SrPbF₆ (#148) by r2SCAN+rVV10 -> cell volume per atom 13.2 Å^3/atom [experimental value: SrPbF6 (P42/mmc): volume 15.20 Å³/atom (diffraction)]
NaAg2 (Fd-3m) by DFT (PBE) -> cell volume per atom 21.5 Å^3/atom [experimental value: volume 20.72 Å³/atom (diffraction)]
TcF4 (Cmce) by r2SCAN+rVV10 -> formation energy from the elements -2.34 eV/atom
FeMo₃S₄ (#2) by r2SCAN meta-GGA -> maximum magnetic moment on an individual atom 3.28 Bohr magnetons, saturation magnetisation μ_0M_s 0.00 T, min(E_non-FM) − EFM -23 meV per magnetic atom
BaZr(BO₃)₂ (#176) by r2SCAN+rVV10 -> bulk modulus 104 GPa
Cs6Te2S (P-3m1) by DFT (PBE) -> cell volume per atom 55.9 Å^3/atom
Ca₃Mg₃N₄ (#156) by HSE06 hybrid DFT -> theoretical energy band gap 2.19 eV
Zr2As (C2/m) by r2SCAN meta-GGA -> net spin moment 0.00 μB per atom
GeTa₄O₁₂ (#82), temperature: 1200 by PET-MAD corrected by r2SCAN -> average linear CTE (300–1200 K, MD with a DFT-corrected MLIP) 4.6 ppm/°C, thermal expansion anisotropy (max − min over the cell axes) from 300 K to 1200 K in MD with a DFT-corrected potential 3.3 ppm/°C, magnitude of the mean linear thermal expansion coefficient from 300 to 1200 K 4.6 ppm/°C
RbNaFe2O4 (Pc) by r2SCAN meta-GGA -> density 3.77 g/cc, energy relative to competing phases 36 meV/atom, E_coh 4.57 eV/atom
Cu2OCl2 (Fddd) by a test of r2SCAN+rVV10's magnetic order (no splitting calculated) -> mean altermagnetic spin-splitting energy calculated with the HSE06 hybrid functional 0.000 eV
CdTe (#223) by r2SCAN+rVV10 -> density 4.60 g/cc, E_coh 2.28 eV/atom [experimental value: CdTe (F-43m): cohesive energy 99 kcal/mol; CdTe (zincblende, F-43m): density 5.8 g/cm³ (300 K)]
Bi₂PtO₂Br₄ (#11) by r2SCAN+rVV10 -> net spin moment 0.00 μB per atom
ReGeAs (#11) by r2SCAN meta-GGA -> E_coh 4.80 eV/atom, DOS at EF 0.20 per eV per atom
(NH₄)₂MnCl₆ (#87) by r2SCAN+rVV10 -> net spin moment 0.00 μB per atom
MnTa₂O₆ (#146) by DFT (PBE) -> formation energy from the elements -2.50 eV/atom
RbCuCl3 (I4/mcm), double counting: fixed, kelvin: 600 by PBEsol+DMFT at 600 K with a fixed double counting, paramagnetic -> gap in the paramagnetic DMFT spectral function 0.0 eV, effective mass enhancement from dynamical mean-field theory 1.2, DMFT-calculated electronic heat capacity coefficient per f.u. 2.7 mJ/(mol K²), largest screened local moment along one axis from paramagnetic DMFT 0.1 Bohr magnetons, maximum DMFT instantaneous local moment √⟨m_z²⟩ 0.67 Bohr magnetons
SrLa₂Se₄ (#10) by HSEsol -> net spin moment 0.00 μB per atom
CaSO₄ (#125) by DFT (PBE) -> cell volume per atom 12.1 Å^3/atom [experimental value: CaSO4 (Cmcm): volume 12.76 Å³/atom (diffraction)]
ZrSb₂ (#62) by r2SCAN meta-GGA -> cell volume per atom 24.3 Å^3/atom [experimental value: ZrSb2 (Pnnm): volume 24.13 Å³/atom (diffraction)]
LiZnPS₄ (#82) by evGW0 -> theoretical energy band gap 4.63 eV [experimental value: optical gap 3.38 eV (at an unstated temperature)]
ZrTi₂Be₂B₂ (#65) by r2SCAN meta-GGA -> bulk modulus 154 GPa
CePd₂P₂ (#139) by r2SCAN meta-GGA -> formation energy from the elements -1.06 eV/atom
Ga2SiBr6 (P-1) by r2SCAN+D4 -> formation energy from the elements -0.76 eV/atom